formula  symmetry  system  expt.  functional  remark  result
cubic Ba2AlNbO6  Fm-3m, cubic  -  -  DD-r2SCANH  -  calculated Eg 5.2 eV
Sn3SSe5  Cm  -  -  r2SCAN+D3(BJ)  -  lattice parameter a 14.01 Å; b lattice parameter 3.799 Å; c-axis lattice parameter 9.037 Å; ρ_calc 5.607 g/cm³; average nearest-neighbor distance 2.666 Å; interaxial angle β in the conventional cell 105.3 deg
monoclinic Y2ZnMnO6  C2/m, monoclinic  spins ferromagnetic  -  mTASK  -  magnetization M 0.3 μB/atom
NbZn2Al  P4/mmm  -  -  DFT-r2SCAN  -  elastic-constant Debye temperature TD 486.4 K
tetragonal LiZrNiIn  P4/nmm, tetragonal  -  -  DFT-r2SCAN  -  ρ_calc 6.651 g/cm³; average nearest-neighbor distance 2.684 Å
CH4  I-43m  -  -  r2SCAN+D3(BJ)  without LO-TO splitting  highest phonon wavenumber at q = 0 (without LO–TO splitting) 3151 cm⁻¹
trigonal Pb6SSe4Te  P3m1, trigonal  +1.2% biaxial strain in the (0001) plane  -  DFT-r2SCAN  -  ΔE vs. the undeformed cell 1.902 meV per atom; average in-plane stress (tensile positive) 0.858 GPa
tetragonal MnCd2  P4/mmm, tetragonal  -  -  DFT-HSE06  not the ground state  calculated Eg 0.0 eV
orthorhombic Zr2WMoS8  Pmm2, orthorhombic  -  -  rev-vdW-DF2  -  average DOS within approximately ±0.4 eV of the Fermi level 0.584 states/eV per atom
tetragonal Co2Pt3Ni2  I4mm, tetragonal  +2.4% uniaxial strain along [110], other dimensions held  -  DFT-r2SCAN  -  calculated Eg 0.0 eV
rhombohedral Ti2CoAl3  R-3m, rhombohedral  -  -  RPA@r2SCAN  -  enthalpy of formation -0.4 eV per atom
hexagonal InLiO2  P63/mmc, hexagonal  on the lattice of YLiO2  -  DFT-HSE06  doubtful  direction-averaged hole mass mh (harmonic mean) 1.945 m_e
tetragonal Gd2CuO4  I4/mmm, tetragonal  -2.4% uniaxial strain along [100], other dimensions held  -  DFT-HSE06  -  largest local spin magnetic moment μ_spin 6.840 Bohr magnetons
cubic Co3Ni  Pm-3m, cubic  at 8 GPa  -  mBEEF  doubtful: it includes the strain energy of another functional's geometry  enthalpy difference with respect to the P-6m2 structure -32.55 meV per atom
3R-MoS2  R3m  +1.5% shear strain between [1-100] and [0001]  unstrained MoS2 (2H, P63/mmc): hole mass 0.8 m_e (in the basal plane, 20 K, ARPES)  r2SCAN+rVV10  -  direction-averaged hole mass mh (harmonic mean) 0.763 m_e
cubic BaSrNiSbO6  F-43m, cubic  -  -  mBEEF  -  atomic volume 13 Å^3/atom